[SCAN] PbTa₅Ge₆ (#65): DOS near EF (about ±0.4 eV) = 0.532 states/eV per atom
[LDA] Hf₃NbC₃N (#38), with the lattice vectors of Hf₃ZrC₃N: DOS near EF (about ±0.2 eV) = 0.291 states/eV per atom
[r²SCAN+rVV10] C4H10Cl2N10Zn (C2/c): calculated direct gap Eg,dir = 4.717 eV
[r²SCAN] AuAlSe2 (I-42d): CBM effective mass = 0.09 mₑ
[r²SCAN] Ba₂Mg₆GaSi₂ (#8): volume per atom = 26.4 Å^3/atom
[HSE06+D3] Rn (#194): calculated band gap = 6.07 eV
[PBEsol+DMFT] CoCu₄ (#84): maximum dynamically screened moment of a d shell in the paramagnetic state = 0.992 μB, instantaneous d-shell moment (maximum over sites) = 1.601 μB, quasiparticle mass renormalisation = 2.473
[vdW-DF3-opt2] InB3N3P (Amm2), at 2 GPa: DOS near EF (about ±0.2 eV) = 0.317 states/eV per atom
[HSE03] Mn₄Pd₅ (#139) (remark: not the ground state): DOS near EF (about ±0.2 eV) = 0.286 states/eV per atom, spin polarization P close to the Fermi level = -15.73 %, largest on-site spin moment = 4.365 μB
[M06-SX] MgMn₂GeO₆ (#146): largest on-site spin moment = 4.573 μB
[r²SCAN+SOC] Ag₄Au₅Zn (#10), under uniaxial strain of +1% in the [100] direction, other dimensions fixed: DOS near EF (about ±0.2 eV) = 0.270 states/eV per atom
[LDA] ThBi (Pm-3m): DOS near EF (about ±0.4 eV) = 0.978 states/eV per atom
[vdW-DF-C09] Ti₃MoAl₂ (#164) (remark: doubtful: the average over energy may be far from the value at the Fermi level itself, and can even change the other way): DOS near EF (about ±0.2 eV) = 0.454 states/eV per atom
[r²SCAN] wadsleyite (Mg₂SiO₄): maximum first-shell bond length around silicon = 1.704 Å
[r²SCAN] MgCdBe₂Te₄ (#156) (remark: doubtful): CBM effective mass = 0.23 mₑ
[PET-MAD-S 1.6 (machine-learned potential)] Ti₃Mo (#71): volume per atom = 16.8 Å^3/atom
[r²SCAN+D3(BJ)] C₁₀H₄Br₂N₄S₄ (#14), at 1 GPa: volume per atom = 14.0 Å^3/atom; vs expt.: C10H4Br2N4S4 (P21/c) at ambient pressure: volume = 15.41 Å³/atom (296 K, diffraction)
[HSE] Ag₃AsS₄ (#31), +6.75% shear, axes [100] and [010]: calculated direct gap Eg,dir = 1.685 eV, hole effective mass (harmonic mean over directions) = 0.986 mₑ, strain energy = 4.335 meV atom⁻¹, tangential stress = 0.895 GPa
[LC-ωPBE] HgMgSeTe (#31): calculated band gap = 5.65 eV
[HSE] Ba₄PTe₂Br (#139): calculated direct gap Eg,dir = 1.654 eV, Hill-averaged shear modulus GH = 16.55 GPa, Young's modulus (Voigt–Reuss–Hill average) = 41.70 GPa, elastic modulus C11 = 70.42 GPa, elastic modulus C12 = 11.11 GPa, elastic modulus C13 = 12.86 GPa
[TPSS] Hf₂ZrMo₃N₆ (#189): DOS near EF (about ±0.4 eV) = 0.304 states/eV per atom
[LAK] Ge₅S₂SeTe₂ (#107): calculated direct gap Eg,dir = 0.723 eV
[r²SCAN+rVV10] Pb3Hg2S5 (R3m): CBM effective mass = 0.22 mₑ
[r²SCAN] Sc₄PtNi₂Sn (#166): volume per atom = 17.9 Å^3/atom